Computed values

BaMgGa3 (I-4m2) by r²SCAN (remark: without LO-TO splitting) => top optical phonon 234 cm-1
GaAlSc6Si4 (C2/m), -0.8% biaxial strain in the (001) plane by GGA-PBEsol (remark: without LO-TO splitting) => top optical phonon 403 cm-1
Ga2InPAs2 (I-4m2) by r²SCAN (remark: without LO-TO splitting) => top optical phonon 341 cm-1
CaAgSI (R-3m) by HSE06+D3 (remark: without LO-TO splitting) => top optical phonon 290 cm-1
ZnAgAu2 (P4/mmm) by HSE03 (remark: without LO-TO splitting) => top optical phonon 165 cm-1
ZnMn3C (Pm-3m), +1.2% biaxial strain in the (110) plane by r²SCAN (remark: without LO-TO splitting) => top optical phonon 662 cm-1
Al4InAsSb4 (R3m) by r²SCAN (remark: without LO-TO splitting) => top optical phonon 359 cm-1
Zn2MgSe2Te (P3m1) by GGA-PBEsol (remark: without LO-TO splitting) => top optical phonon 324 cm-1
cupric oxide (P42/mmc), -1.6% uniaxial strain along [100] by r²SCAN (remark: without LO-TO splitting) => top optical phonon 533 cm-1; vs measured: unstrained CuO (monoclinic (tenorite), C2/c): highest zone-centre phonon 625 cm⁻¹ (powder, 300 K, Raman spectroscopy)
AlAgNiCo (Pmm2) by r²SCAN (remark: without LO-TO splitting) => top optical phonon 317 cm-1
ScK2RbBr6 (R3) by r²SCAN (remark: without LO-TO splitting) => top optical phonon 230 cm-1
LaLi2KP2 (P-3m1) by LDA (remark: without LO-TO splitting) => top optical phonon 413 cm-1
Na3BrF2 (P-3m1) by HSE (remark: without LO-TO splitting) => top optical phonon 308 cm-1
AlGa3BP5 (R3m) by PET-MAD-S 1.6 (machine-learned potential) (remark: without LO-TO splitting) => top optical phonon 703 cm-1
SrO4I2 (Ccce) by r2SCAN+D3(BJ) (remark: without LO-TO splitting) => top optical phonon 738 cm-1
tin diselenide (R3m) by optPBE-vdW (remark: without LO-TO splitting) => top optical phonon 185 cm-1
InAl2P2Sb (I-4m2) by GGA-PBEsol (remark: without LO-TO splitting) => top optical phonon 395 cm-1
GeGaAsS (P3m1) by PET-OMAD-S+D3(BJ) (machine-learned potential) (remark: without LO-TO splitting) => top optical phonon 330 cm-1
ScLuB2O6 (R-3) by CAM-B3LYP (remark: without LO-TO splitting) => top optical phonon 1267 cm-1
AuMoZr2 (P4/mmm) by HSEsol (remark: without LO-TO splitting) => top optical phonon 242 cm-1
β-tin by r²SCAN (remark: without LO-TO splitting) => top optical phonon 126 cm-1; vs measured: highest zone-centre phonon 132.5 cm⁻¹ (β-Sn, Γ5 mode, neutron scattering)
SnHf2Mg (P4/mmm) by optB86b-vdW (remark: without LO-TO splitting) => top optical phonon 263 cm-1
Pd6VTiSc4 (C2/m) by PET-OMat-S (machine-learned potential) (remark: without LO-TO splitting) => top optical phonon 237 cm-1
chalcopyrite copper gallium sulfide by GGA-PBEsol (remark: without LO-TO splitting) => top optical phonon 364 cm-1; vs measured: highest zone-centre phonon 372 cm⁻¹ (chalcopyrite, Raman spectroscopy)